r²SCAN run on SrCaAu2As2 (Imm2) finished: ω_max(Γ) of the simulation cell = 207.5 cm-1
rev-vdW-DF2 run on Co2Sn3Pb (Fmm2), at 4 GPa finished: DOS within ~0.2 eV of EF = 0.532 states/eV per atom
optB88-vdW run on Fe2InPb (Imm2) finished: net magnetization = 1.00 Bohr magnetons per atom
HSE run on Li4CuNBr2 (Immm) finished: a-axis length = 3.704 angstrom, unit cell dimension b = 6.248 angstrom, c = 11.93 angstrom, density ρ = 3.190 g/cm3, average distance from each atom to its closest neighbor = 2.113 angstrom, average distance between Br and its 6 nearest neighbours = 2.687 angstrom
MS-B86bl run on BaCa2LaNi (P4/mmm) (remark: doubtful: it includes the strain energy of another functional's geometry) finished: E_f = -0.03 eV per atom
HSE run on GaSb (P4_2/mnm) finished: calculated E_gap = 0.70 eV; vs experiment: GaSb (zinc blende, F-43m): band gap = 0.81 eV (0 K, low-temperature photoluminescence)
TM run on scheelite-type LaAsO4 finished: volume = 13.3 Å3/atom
LDA run on Rb2MoH4Br2 (I4/mmm) finished: DOS within ~0.2 eV of EF = 0.570 states/eV per atom, spin polarization around the Fermi energy = 98.29 %, maximum atom-resolved spin moment = 1.507 μB
rVV10 run on Sn2PbGeSe2Te2 (Pm), -1.6% equibiaxial strain in (001) (remark: without LO-TO splitting) finished: highest-frequency Γ mode without LO–TO splitting = 173 cm-1
HSE run on NaInGeO4 (I-4) finished: calculated E_gap = 4.16 eV
PET-OMat-S (machine-learned potential) run on MgCd2HgO4 (R3m) finished: volume = 16.1 Å3/atom
HSE run on Y3Rh2Ag (P4/mmm), -1.5% equibiaxial strain in (001) (remark: without LO-TO splitting) finished: highest-frequency Γ mode without LO–TO splitting = 204 cm-1
r²SCAN run on V2WNb2 (R-3m) finished: volume = 15.6 Å3/atom
r²SCAN run on ordered GaP0.2As0.8 (I-4m2) finished: volume = 22.2 Å3/atom
PET-MAD-S 1.6 (machine-learned potential) run on TaRu3Al2 (P4/mmm) finished: elastic tensor component C44 = 101.1 GPa, ν_VRH = 0.259, longitudinal wave velocity of the polycrystalline aggregate = 5.914 km s⁻¹, polycrystalline transverse sound velocity = 3.374 km s⁻¹, elastic-constant Debye temperature TD = 460.9 K
HISS run on BaAuO2 (P6_3/mmc), +3.38% shear, axes [0001] and [11-20] (remark: doubtful: the run may have ended in a false, metastable or unconverged electronic or spin state) finished: lowest q = 0 optical phonon frequency ν_opt (minus sign if imaginary) = -628.3 cm-1
LDA run on InBPSb (P2_1/m) finished: DOS within ~0.2 eV of EF = 0.336 states/eV per atom
PBEsol+SOC run on KOsF6 (R-3m) finished: maximum atom-resolved spin moment = 2.021 μB, largest orbital moment magnitude on any atom = 0.145 μB
HSE run on CoAlSi (P2_1/m), at 9 GPa finished: lowest q = 0 optical phonon frequency ν_opt (minus sign if imaginary) = 189.5 cm-1
HSE run on AgPbF6 (P-1) finished: calculated E_gap = 0.00 eV
r²SCAN run on In5PAs2Sb2 (Imm2), +1.2% shear, axes [100] and [001] finished: elastic strain energy = 0.467 meV per atom, shear stress component = 0.413 GPa
MACE-MPA-0 (machine-learned potential) run on CaIr2B2 (Fddd) finished: volume = 15.1 Å3/atom; vs experiment: volume = 14.59 Å³/atom (diffraction)
DD-RSH-CAM run on Ge4F4I3Br (Cm) finished: calculated E_gap = 3.85 eV
r²SCAN run on ordered MgS0.5Se0.5 (P-4m2) finished: volume = 24.3 Å3/atom